{"compound": "MgCoO2", "space_group": "R-3m, #166", "system": "at 6 GPa", "method": "r²SCAN", "largest spin moment on one atom [μB]": 2.560}
{"compound": "CrFe2Co2Ni7", "space_group": "P-4m2, #115", "method": "MS2", "magnetic moment [μB/atom]": 1.23}
{"compound": "Hf2ZrNiSi4", "space_group": "Pm", "system": "-1% uniaxial strain along [010]", "method": "MACE-MPA-0 (machine-learned potential)", "volume [Å³/atom]": 16.2}
{"compound": "ordered W0.75Mo0.25S1.5Se0.5", "space_group": "P3m1, #156", "method": "PBE+D3(BJ)", "calculated band gap [eV]": 0.70}
{"compound": "ordered Ga0.4Al0.6P0.6As0.4", "space_group": "Imm2, #44", "method": "PET-MAD-S 1.6 (machine-learned potential)", "formation energy [eV/atom]": -0.60}
{"compound": "LaCuOSe", "space_group": "P4/nmm, #129", "system": "-1% uniaxial strain along [100]", "method": "MACE-MPA-0+D3(BJ) (machine-learned potential)", "volume [Å³/atom]": 17.5, "experimental value": "unstrained LaCuOSe (P4/nmm): volume = 18.19 Å³/atom (diffraction)"}
{"compound": "HfN", "space_group": "P6_3/mmc, #194", "system": "at 5 GPa, started as NiAs type", "method": "PBEsol", "lattice constant a [Å]": 3.095, "lattice constant c [Å]": 5.575, "density [g/cm³]": 13.82, "mean distance to the nearest neighbour [Å]": 2.266, "shortest distance from Hf to another atom [Å]": 2.266, "experimental value": "HfN (Fm-3m) at ambient pressure: density = 13.84 g/cm³"}
{"compound": "RhIr3O8", "space_group": "P2/m, #10", "method": "vdW-DF2", "formation energy [eV/atom]": -1.15}
{"compound": "CaHgSn2", "space_group": "P4/mmm, #123", "method": "PET-OMat-S (machine-learned potential)", "remark": "without LO-TO splitting", "highest zone-center phonon [cm-1]": 175}
{"compound": "LaYAl2O6", "space_group": "R32, #155", "method": "PBE0@PBE", "calculated smallest direct gap [eV]": 7.447}
{"compound": "ordered Hf0.75Zr0.25O2", "space_group": "P-42m, #111", "method": "PBE", "calculated band gap [eV]": 4.40}
{"compound": "ordered TiS0.25Se0.25Te1.5", "system": "isolated sheet", "method": "r2SCAN+D3(BJ)", "density of states within about 0.2 eV of the Fermi level [states/eV per atom]": 0.382}
{"compound": "TiN", "space_group": "P6_3/mmc, #194", "system": "+2% uniaxial strain along [11-20]", "method": "r²SCAN", "density of states within about 0.2 eV of the Fermi level [states/eV per atom]": 0.479}
{"compound": "NbS2", "system": "sheet, on the lattice of NbSe2", "method": "PBE", "work function [eV]": 6.16}
{"compound": "ordered Hf0.5Ti0.5B", "space_group": "R-3m, #166", "method": "PET-OMAD-S (machine-learned potential)", "formation energy [eV/atom]": -0.36}
{"compound": "cubic Li3Sb", "system": "+2.4% biaxial strain in the (111) plane", "method": "PBE", "static dielectric constant": 27.1}